DFT results

Bi₂SnSb₂Te₇ (P3̄m1, trigonal), external pressure of 1 GPa by PW91 (remark: doubtful: the gap is so narrow that the bands may be crossed or inverted) => calculated bandgap energy 0.10 eV
Sn₂ZrBa₃O₉ (P4/mmm, tetragonal), +1% axial strain in the [001] direction by HSE06@PBE => calculated bandgap energy 3.00 eV
BeTa₂ (I4/mcm, tetragonal), lattice fixed to that of Ta₂Si by PBEsol => calculated bandgap energy 0.00 eV
Al3BN4 (P3m1), at 4 GPa by GW (G0W0@PBE) => calculated bandgap energy 6.09 eV
AuNa₂P (Cmcm, orthorhombic), +0.5% axial strain in the [001] direction by mBJ => calculated bandgap energy 1.24 eV
FePd2PtNi4 (P4mm), on the lattice of FeCo2PtNi4 by r²SCAN => calculated bandgap energy 0.00 eV
Ga2AlP3 (P3m1) by HSE06@PBE => calculated bandgap energy 2.25 eV
CSi₇ (R3, rhombohedral), +1.6% biaxial strain in (0001), no Poisson relaxation by GFN1-xTB (tight binding) => calculated bandgap energy 0.00 eV
ordered CdTe₀.₅Se₀.₅ (P4/mmm, tetragonal) by HSE06 => calculated bandgap energy 0.00 eV
SnGeSi6 (P-42m), at 2 GPa by GFN1-xTB (tight binding) => calculated bandgap energy 0.00 eV
plumbous oxide (PbO), nanosheet by PBE0 => calculated bandgap energy 4.10 eV
Ti₂N₂O (Cmc2₁, orthorhombic) by r²SCAN => calculated bandgap energy 2.39 eV
ordered W₀.₂₅Mo₀.₇₅O₃ (Pm, monoclinic), +1.5% biaxial strain in (001), no Poisson relaxation by rVV10 => calculated bandgap energy 1.63 eV
NiPd₂PtSi₄ (Pm, monoclinic) by r2SCAN+rVV10 => calculated bandgap energy 0.00 eV
HfSiC₂ (P3m1, trigonal), +2% strain along the [0001] axis, no transverse cell relaxation by HSE06@PBE => calculated bandgap energy 1.80 eV
WMo3S8 (Pmm2), +2.4% biaxial strain in the (001) plane by HSE06@PBE => calculated bandgap energy 1.41 eV
PbScSbBr₂ (P6̄m2, hexagonal) by HSE06 => calculated bandgap energy 1.12 eV
KTlI2 (P-3m1) by GW (G0W0@PBE) => calculated bandgap energy 4.56 eV
rutile (titanium(IV) oxide), (001) in-plane biaxial strain of +0.75% by PBEsol => calculated bandgap energy 1.88 eV; vs expt.: unstrained TiO2 (rutile, P42/mnm): band gap 3.05 eV
LaBaNaTeO₆ (F4̄3m, cubic) by HSE06@PBE => calculated bandgap energy 5.46 eV
ordered Sc₀.₅Al₁.₅BN₃ (P3m1, trigonal), external pressure of 16 GPa by PBEsol => calculated bandgap energy 2.47 eV
CdY₂S₄ (Fd3̄m, cubic), external pressure of 1.5 GPa by PBEsol => calculated bandgap energy 0.92 eV
TaRuLaNaO₆ (F4̄3m, cubic) by PBEsol => calculated bandgap energy 0.00 eV
ReO3-type tungstic oxide by PBE => calculated bandgap energy 0.65 eV; vs expt.: WO3 (P21/c): band gap 2.6 eV (n-type)
Ca2Cr2O5 (Pbam) by HSE06 (remark: not the ground state) => calculated bandgap energy 1.72 eV
Pb2ZrTiO6 (P4/mmm), started as P4/mmm by PBE => calculated bandgap energy 2.29 eV
beta-gallium monoselenide by r²SCAN => calculated bandgap energy 1.30 eV; vs expt.: band gap 2.09 eV (hexagonal)
YKS₂ (R3̄m, rhombohedral), (0001) in-plane biaxial strain of +1.5% by HSE06@PBE => calculated bandgap energy 3.55 eV; vs expt.: YKS2 (R-3m): optical gap 4.01 eV (at room temperature, from photoluminescence excitation spectra, on an Eu-doped single crystal)
germanous oxide (GeO) (P4/nmm, tetragonal) by LDA (VWN) => calculated bandgap energy 0.87 eV
Mo2Se3Te (P3m1), P3m1 order with 6% unlike pairs by HSE06 => calculated bandgap energy 1.02 eV; vs expt.: Mo2Se3Te (alloy, P63/mmc): optical gap 1.42 eV (1 layer, photoluminescence peak)
TiGeO₄ (Cmmm, orthorhombic), lattice fixed to that of SnGeO₄ by PBE => calculated bandgap energy 0.81 eV
Ge₂Si (P3m1, trigonal) by HSE06 => calculated bandgap energy 1.03 eV